DFT results

[MACE-MPA-0 (machine-learned potential)] Ba2Bi2O7 in C2/m: formation energy from the elements = -1.68 eV/atom
[rev-vdW-DF2] monoclinic AuPSe2 in Pm: cell volume per atom = 24.6 Å³ per atom
[HISS] cubic CdPd7 in Fm-3m, +2.4% biaxial strain in the (110) plane, other dimensions held: mean density of states in a window of roughly ±0.2 eV centred on EF = 1.006 states/eV per atom, elastic strain energy = 17.03 meV atom⁻¹, mean in-plane stress (negative in compression) = 6.770 GPa
[r2SCAN] HfZrCSi in R3m, on the lattice of HfTaCSi: mean density of states in a window of roughly ±0.2 eV centred on EF = 0.296 states/eV per atom, mean Fermi velocity ⟨vF⟩ = 6.580 10⁵ m/s
[r2SCAN] AgC2N3 in Pnma, -3% biaxial strain in the (001) plane (remark: doubtful): me* = 0.79 m_0
[rev-vdW-DF2] orthorhombic BPH5Br in Cmc21: median ħω of optical transitions = 8.210 eV
[MACE-MPA-0 (machine-learned potential)] Ga2Al4P3As3 in P3m1: Voigt–Reuss–Hill shear modulus = 37.26 GPa, Young's modulus (Voigt–Reuss–Hill average) = 97.34 GPa, elastic stiffness coefficient c11 = 133.2 GPa, elastic stiffness coefficient c12 = 64.30 GPa, elastic stiffness coefficient c13 = 47.38 GPa, elastic stiffness coefficient c33 = 170.3 GPa
[r2SCAN] monoclinic Au4Co4W in Cm, on the lattice of WCo4Rh4: net magnetic moment μ = 0.68 Bohr magnetons per atom
[PBEsol] monoclinic Sc5RbTe4Se4 in Cm, +3.6% biaxial strain in the (001) plane, other dimensions held: calculated electronic band gap = 0.60 eV
[LDA] cubic NiV4InSe8 in F-43m: net magnetic moment μ = 0.36 Bohr magnetons per atom
[r2SCAN+D3(BJ)] monoclinic C6N4 in P21/c (remark: doubtful): length of lattice vector b = 6.032 Å [experiment: b = 6.21 Å (295 K, X-ray diffraction, on the paper's own axes)]
[HSE06] trigonal InCu3AuCo in P3m1, on the lattice of PdAuCu3In: calculated electronic band gap = 0.00 eV